First-principles data

Task: estimate the rVV10 result for monoclinic LiO8V3 (space group P2_1/m, #11) (remark: without LO-TO splitting).
Answer: ω_max(Γ) 1007 cm⁻¹

Task: estimate the r²SCAN result for Ag3PO4 (space group P-43n).
Answer: calculated Eg 0.59 eV

Q: What does r2SCAN0 give for tetragonal Br6TeTl2 (space group P4/mnc, #128) (on the r2SCAN+rVV10 structure)?
A: The calculated direct gap Eg^dir is 3.62 eV.
Experiment gives Br6TeTl2 (P4/mnc) an optical gap of 2.06 eV (optical).

Task: estimate the GGA-PBE result for C15 LaPt2 (space group Fd-3m, #227).
Answer: mean atomic volume 20.3 Å³ per atom
As measured, it has a volume of 19.63 Å³/atom (diffraction).

Task: estimate the LC-ωPBE result for BiCu3S3 (space group P212121) (on the r2SCAN structure).
Answer: calculated direct gap Eg^dir 6.36 eV
When BiCu3S3 (P212121) is measured, the smallest direct gap is 1.18 eV (film, 80 K, optical absorption onset).

Task: estimate the r2SCANh result for beta-BFe (space group Pnma, #62).
Answer: magnetic moment 1.24 Bohr magnetons per atom
In the lab, it shows a saturation moment per atom of 0.55 μB (beta-BFe type, 4 K, magnetometry).

Q: What does HSE06, changed by as much as spin-orbit coupling changes the semilocal one give for chalcopyrite CdGeP2 (space group I-42d, #122) (on the r2SCAN structure)?
A: The calculated Eg is 1.67 eV.
When CdGeP2 (I-42d) is measured, the band gap is 1.72 eV (chalcopyrite).

Q: What does GGA-PBEsol give for trigonal FeI2 (space group P-3m1, #164)?
A: The lattice constant a is 3.902 Å and the lattice constant c is 6.702 Å.
Experiment gives it a = 4.04, c = 6.75 Å (CdI2 type).